First-principles data

pyrochlore Bi2Zr2O7
functional: GW (G0W0@HSE06)
computed E_gap: 4.51 eV
measured: Bi2Zr2O7 (defect fluorite, Fm-3m): band gap = 2.27 eV (powder, UV-Vis-NIR diffuse reflectance)

MgAs2O6 [P-31m, no. 162]
functional: diffusion Monte Carlo on cohesion (with LDA's fixed nodes, against r²SCAN+rVV10)
DMC correction to the cohesive energy: -0.10 eV atom⁻¹

Mn6SiB2 [Immm, no. 71]
functional: r2SCAN meta-GGA
net spin moment: 0.00 Bohr magnetons per atom

FeRu [P6_3/mmc, no. 194]
functional: r2SCAN meta-GGA
largest local moment: 2.94 μB
saturation magnetisation μ_0M_s: 0.00 T
spin polarization ratio at the Fermi energy (absolute value): 0.00 %
magnetic energy difference ΔE = E_other − E_FM (lowest-energy other order): -186.9 meV per magnetic atom

Ca4HfAs4 [Cm, no. 8]
functional: r2SCAN meta-GGA
mass per unit volume: 4.55 g cm⁻³
ΔE vs. competing phases: 46 meV/atom
cohesive energy (E_coh): 4.23 eV atom⁻¹
N(E_F): 0.08 per eV per atom

SrCdInSb2 [R-3m, no. 166]
functional: r²SCAN+rVV10
mass per unit volume: 5.81 g cm⁻³
ΔE vs. competing phases: 8 meV/atom
cohesive energy (E_coh): 2.92 eV atom⁻¹

Ba2O(O2) [I41/amd]
functional: r2SCAN meta-GGA
cell volume per atom: 18.5 Å3/atom

In3WN5 [P2_1, no. 4]
functional: r2SCAN meta-GGA
E_form: -0.13 eV atom⁻¹

Cs35Au36 [Pmm2, no. 25]
functional: r2SCAN meta-GGA
E_form: -0.34 eV atom⁻¹

Zr3Ti2Fe2Pd4Sn5 [P42/nmc]
functional: DFT (PBEsol)
modulus of elasticity in shear: 62 GPa
modulus of elasticity: 161 GPa

Hg2GeTe4 [I-4]
functional: a fit to the RPA's screening (on r²SCAN's bands)
inverse screening radius: 1.15 Å⁻¹

Ga3TiO6 [P-1, no. 2]
functional: r²SCAN+U+rVV10
cell volume per atom: 10.8 Å3/atom

Ag2BiIO6 [C2/m, no. 12]
functional: AFQMC on the volume (with the RPA's size correction)
AFQMC bulk modulus: 133 GPa
V_AFQMC: 13.47 Å3/atom
relative change in cell volume on going from DFT to auxiliary-field QMC: 0.8 %

CoRhZrTe6 [Pm, no. 6]
functional: r²SCAN+rVV10
cell volume per atom: 26.0 Å3/atom

Sn4Ge11O8 [P1, no. 1], treated as non-magnetic
functional: r²SCAN+rVV10
E_form: -0.78 eV atom⁻¹

Mg3BiAs2P [P3m1, no. 156]
functional: r²SCAN+rVV10
mass per unit volume: 4.83 g cm⁻³
ΔE vs. competing phases: 41 meV/atom
cohesive energy (E_coh): 3.07 eV atom⁻¹
N(E_F): 0.06 per eV per atom

Fe3CrO6 [Cm]
functional: r²SCAN+U
bulk modulus B_0: 166 GPa

Zn2N [R-3m, no. 166]
functional: PET-MAD, harmonic, on a structure that the potential relaxed and DFT didn't
MLIP-predicted lowest ω_opt(Γ) (< 0 if imaginary): 72 cm^-1
ML-potential frequency of the top Gamma-point phonon excluding the LO shift: 572 cm^-1
lowest phonon frequency at cell-doubling wavevectors from a machine-learning potential (negative if imaginary): 25 cm^-1
highest phonon frequency from a machine-learned interatomic potential: 610 cm^-1
average phonon frequency from a machine-learning interatomic potential: 264 cm^-1
upper edge divided by lower edge of the lowest-frequency gap in the phonon spectrum computed with a machine-learning force field (1 without a gap): 1.08

CaZnHf2N4 [R-3m, no. 166]
functional: r2SCAN meta-GGA
mass per unit volume: 8.80 g cm⁻³
ΔE vs. competing phases: 145 meV/atom
cohesive energy (E_coh): 5.78 eV atom⁻¹

CuSn2O3 [P2_1, no. 4], treated as non-magnetic
functional: r²SCAN+rVV10
E_form: -1.41 eV atom⁻¹

ScNbSe4 [P3]
functional: r²SCAN+rVV10
E_form: -1.28 eV atom⁻¹

Li4OF2 [R-3m, no. 166]
functional: HSE06 hybrid DFT
computed minimum direct band gap: 6.49 eV

AlHf2O3 [Amm2, no. 38]
functional: r2SCAN meta-GGA
E_form: -2.88 eV atom⁻¹

K2Ti5Te8 [Pm]
functional: r2SCAN meta-GGA
remark: the magnetic order is undecided
largest local moment: 1.22 μB
magnetic energy difference ΔE = E_other − E_FM (lowest-energy other order): 0.0 meV per magnetic atom

LiMnP [P4/nmm, no. 129]
functional: r2SCAN meta-GGA
mass per unit volume: 3.14 g cm⁻³
cohesive energy (E_coh): 3.50 eV atom⁻¹
measured: density = 3.05 g/cm³ (LiMnP type, measured density)

ThZr3Ir4 [Pmm2, no. 25]
functional: r2SCAN meta-GGA
mass per unit volume: 13.40 g cm⁻³
cohesive energy (E_coh): 7.35 eV atom⁻¹
N(E_F): 0.692 per eV per atom

VTe [R-3m, no. 166]
functional: r²SCAN+rVV10
cell volume per atom: 23.2 Å3/atom
measured: VTe (P63/mmc): volume = 20.61 Å³/atom (diffraction)

ScMgGeP3 [R3m, no. 160]
functional: r²SCAN+rVV10
E_form: -0.70 eV atom⁻¹

MgBeSe2 [I-42d]
functional: r²SCANh
cell volume per atom: 21.3 Å3/atom

InZr3F13 [R-3m, no. 166]
functional: r²SCAN+rVV10
modulus of elasticity in shear: 23.9 GPa
modulus of elasticity: 60.1 GPa

Ti4Mn6AlGe [P-3m1, no. 164]
functional: r2SCAN meta-GGA
cell volume per atom: 14.3 Å3/atom

Y4CoSi2 [Pnma, no. 62]
functional: r2SCAN meta-GGA
cell volume per atom: 23.3 Å3/atom